Calculated properties

According to PET-MAD-S 1.6 (machine-learned potential), Ga₂Al₂N₃P [Pm, no. 6] has a ΔHf of -0.82 eV/atom.

According to PBEsol, Ti₃Co₃Ge₂Si [P6̄, no. 174] has an electronic DOS in a window of about ±0.2 eV centered on the Fermi energy of 0.777 states/eV per atom.

At the r²SCAN+rVV10 level, In3B3N5P [P3m1] shows a volume per atom of 11.4 A^3/atom.

According to LAK, cubic LaFeO₃ [Pm3̄m, no. 221] (pressurized to 6 GPa) (remark: doubtful) has a volume per atom of 12.0 A^3/atom. Measurements on LaFeO3 (Pnma) at ambient pressure find a volume of 12.10 Å³/atom (50 K, diffraction).

According to GFN1-xTB (tight binding), HfTi₃O₈ [Immm, no. 71] (-1% [010] uniaxial strain) has a calculated smallest direct gap of 1.447 eV.

According to HSE06@PBE, wurtzite GaP [P6₃mc, no. 186] (-1.5% biaxial strain parallel to (0001), zero out-of-plane strain) has a calculated band gap of 2.11 eV. In experiments on GaP (wurtzite, P63mc), the band gap is 2.13 eV (nanostructure, 4 K).

At the PBE level, CaCl2-type VO₂ shows a volume per atom of 10.0 A^3/atom. As measured, VO2 (P21/c) has a volume of 9.79 Å³/atom (diffraction).

At the r2SCAN level, fluorite CaF₂ shows a volume per atom of 13.3 A^3/atom. Experiment gives it a volume of 13.59 Å³/atom (diffraction).

According to PET-OMAD-S (machine-learned potential), LuCu₂Tl [Fm3̄m, no. 225] has a polycrystalline P-wave velocity of 3.283 km/s, an aggregate shear-wave velocity VS of 1.593 km/s and a Debye temperature (elastic) of 206.0 K.

At the PET-OMat-S (machine-learned potential) level, Hf2Zr3MoN6 [Cm] (-0.75% biaxial strain in the (100) plane) shows a volume per atom of 11.5 A^3/atom.

According to optB88-vdW, MoSiC₂ [P6₃mc, no. 186] has an electronic DOS in a window of about ±0.2 eV centered on the Fermi energy of 0.344 states/eV per atom.

At the PBE level, hexagonal LaCl₃ ((0001) biaxial strain, ε = -0.8%) shows a ΔE vs. the undeformed cell of 0.559 meV per atom and a ⟨σ∥⟩ (tension positive) of -0.302 GPa.

According to rev-vdW-DF2, NiAg [P4/mmm, no. 123] has an electronic DOS in a window of about ±0.2 eV centered on the Fermi energy of 1.200 states/eV per atom, a Fermi velocity averaged over the Fermi surface of 2.883 10⁵ m/s, a spin polarization around the Fermi energy of -53.81 % and a maximum site-projected spin moment of 0.293 Bohr magnetons.

At the MACE-MPA-0 (machine-learned potential) level, InGa₃AlAs₅ [C2, no. 5] (C2 site ordering, fraction of unlike pairs = 40%) shows a relative energy vs. the Imm2 ordering with 40% heteroatomic pairs of 1.106 meV per atom.

At the PW91 level, beta-Co shows an electronic DOS in a window of about ±0.2 eV centered on the Fermi energy of 1.143 states/eV per atom, a Fermi velocity averaged over the Fermi surface of 3.767 10⁵ m/s, a spin polarization around the Fermi energy of -74.06 % and a maximum site-projected spin moment of 1.681 Bohr magnetons. As measured, Co (cubic close-packed (fcc), nanocrystalline, Fm-3m) has an ordered moment of 1.8 μB (film, 21.6 nm, for Co, 300 K, SQUID magnetometry).

At the TPSS level, PtNi5 [Cmmm] (spins ferromagnetic) (remark: doubtful: it includes the strain energy of another functional's geometry) shows a ΔHf of -0.03 eV/atom.

At the PBEsol level, TiSi₂GeO₈ [P1̄, no. 2] (lattice fixed to that of SnSi₂GeO₈) shows a hole effective mass (harmonic mean over directions) of 1.499 mₑ.

At the PET-OMAD-S (machine-learned potential) level, TaNbW₂ [F4̄3m, no. 216] shows a G_VRH of 67.29 GPa, a polycrystalline Young's modulus (Hill) of 183.6 GPa, an elastic stiffness constant C11 of 318.7 GPa, an elastic stiffness constant C12 of 179.3 GPa, an elastic stiffness constant C44 of 65.73 GPa and a Hill-averaged Poisson ratio of 0.364.

According to LDA, Al₂Se₂ClBr [Pmm2, no. 25] has a hole effective mass (harmonic mean over directions) of 0.454 mₑ.

At the HSE06@PBE level, orthorhombic Ag₂SO₄ [Fddd, no. 70] shows a calculated band gap of 2.94 eV. In the lab, Ag2SO4 (Fddd) shows an optical gap of 3.86 eV (at room temperature, by diffuse reflectance, on a polycrystalline sample).

According to Stillinger-Weber (force field), a sheet of W3S5Se (+0.75% uniaxial strain along a shortest lattice vector) has a ΔE vs. the undeformed cell of 0.610 meV per atom and a uniaxial stress as force per unit width (positive for tension) of 0.903 N/m.

According to PBEsol, Mg₃ZnO₄ [Imm2, no. 44] (+2% [100] uniaxial strain) has a hole effective mass (harmonic mean over directions) of 1.832 mₑ, a ΔE vs. the undeformed cell of 1.098 meV per atom and a σ (uniaxial, tension positive) of 1.540 GPa.

At the LDA level, SnGe₆Si [P3m1, no. 156] shows a volume per atom of 23.7 A^3/atom.

At the PBEsol level, sphalerite (ZnS) ((111) biaxial strain, ε = +1%) shows a calculated smallest direct gap of 1.963 eV. Experiment gives unstrained ZnS (zincblende, F-43m) a band gap of 3.66 eV (300 K, direct).